orthorhombic lithium manganese dioxide by r2SCAN+U => largest site-resolved magnetic moment 3.27 μ_B, volume magnetization μ$_{0M}$ 0.00 T, ferromagnetic stabilization energy relative to the lowest competing magnetic order -93 meV per magnetic atom [expt.: ordered moment 3.69 μB (for Mn, 11 K, neutron powder diffraction)]
MnAl$_{5}$ (#189) by r2SCAN meta-GGA => largest site-resolved magnetic moment 2.88 μ_B, volume magnetization μ$_{0M}$ 0.00 T, unsigned degree of spin polarisation at E$_{F}$ 0.00 %, ferromagnetic stabilization energy relative to the lowest competing magnetic order -194 meV per magnetic atom
BaNiN (#62) by r2SCAN meta-GGA => largest site-resolved magnetic moment 0.49 μ_B, volume magnetization μ$_{0M}$ 0.00 T, unsigned degree of spin polarisation at E$_{F}$ 0.00 %, ferromagnetic stabilization energy relative to the lowest competing magnetic order -23 meV per magnetic atom
V$_{3}$AsN (#63) by r2SCAN meta-GGA => largest site-resolved magnetic moment 0.93 μ_B, volume magnetization μ$_{0M}$ 0.00 T, unsigned degree of spin polarisation at E$_{F}$ 0.00 %, ferromagnetic stabilization energy relative to the lowest competing magnetic order -15 meV per magnetic atom